When KHgO (space group I4/mmm, no. 139) is calculated with HSE06, the calculated least direct gap is 2.63 eV.
When Mn2PdPt (space group I4/mmm, no. 139) is calculated with r2SCAN, the volume is 14.7 Å³ per atom.
We ran HSE06 on Lu3UN4 (space group I4/mmm, no. 139) and found that its calculated band gap is 0.00 eV.
When KInAt4 (space group I222) is calculated with r2SCAN, the net magnetic moment is 0.00 μB per atom.
When Sr2PdO3 (space group Immm, no. 71) is calculated with G0W0 with the Bethe-Salpeter equation (from r²SCAN), the energy of the lowest direct exciton by G0W0 and the Bethe-Salpeter equation is 2.05 eV and the calculated binding energy of the exciton that the optical gap counts is 0.50 eV.
When Rb6V11O28 (space group P1, no. 1) is calculated with r²SCAN+U (remark: the magnetic order is undecided), the largest atomic moment is 1.40 μB and the magnetisation is 0.08 T.
We ran r²SCAN+U+rVV10 on RbWBr6 (space group C2/c, no. 15) (remark: the magnetic order is undecided) and found that its largest atomic moment is 0.77 μB, its magnetisation is 0.05 T and its lead of parallel spins over the best other order is 0.0 meV per magnetic atom.
We ran r2SCAN on YRhIn2 (space group Cmcm) and found that its volume is 21.7 Å³ per atom.
When BaAg2Hg2S4 (space group P-1, no. 2) is calculated with r²SCAN+rVV10, the volume is 24.0 Å³ per atom.
We ran LDA against the same mixture on ordered Na0.5Li0.5BeN (space group Aea2, no. 41) (compare: mixture) and found that its energy in LDA above the mixture of its competing phases is 34 meV per atom.
When FeCo2Ir (space group Fm-3m) is calculated with r2SCAN, the density is 12.26 g/cm³, the energy above competing phases is 54 meV/atom, the cohesive energy is 5.37 eV/atom and the states at Fermi level is 0.82 per eV per atom.
When CaHfO3 (Pnma) is measured, the formation enthalpy is -425.1 kcal/mol (298 K). We ran r²SCANh on CaHfO3 (space group Imma) and found that its formation energy is -3.65 eV per atom.
When Li3CrI6 (space group C2/m) is calculated with r²SCAN with spin-orbit coupling in second variation, the orbital moment of the most magnetic atom in r2SCAN is 0.073 μB.
We ran r2SCAN on rhenium tetrafluoride (space group Fdd2, no. 43) and found that its largest atomic moment is 1.28 μB, its magnetisation is 0.00 T and its lead of parallel spins over the best other order is -51.3 meV per magnetic atom.
When Sc2RuSi2 (space group C2/m, no. 12) is calculated with PBE, the volume is 17.3 Å³ per atom.
We ran PBE on molybdenum(VI) dichloride dioxide (space group C2/m, no. 12) and found that its net magnetic moment is 0.00 μB per atom.
When LiFeSe2 (space group R3m, no. 160) is calculated with HSE06, the calculated least direct gap is 1.68 eV.
We ran r2SCAN on K3RhO4 (space group I-42m, no. 121) and found that its volume is 18.3 Å³ per atom.
Experiment gives LiOH·H2O (C2/m) a density of 1.5 g/cm³. When LiOH·H2O (space group C2/m, no. 12) is calculated with optB86b-vdW, the density is 1.53 g/cm³ and the energy above competing phases is -23 meV/atom.
In experiments on MnFeB2 (alloy, Pnma), the saturation moment per atom is 0.6816 μB (magnetometry). We ran r2SCAN on MnFeB2 (space group Pmc21, no. 26) and found that its net magnetic moment is 1.09 μB per atom.
We ran r2SCAN on lanthanum lutetium oxide (space group P3m1, no. 156) and found that its formation energy is -3.68 eV per atom.
We ran r2SCAN on LaHfN3 (space group Pmmn, no. 59) and found that its formation energy is -1.31 eV per atom.
When LiThZn2Si2 (space group P-3m1) is calculated with PBE, the formation energy is -0.41 eV per atom.
When K2NiOsO6 (space group Fm-3m, no. 225) is calculated with r2SCAN, the net magnetic moment is 0.00 μB per atom.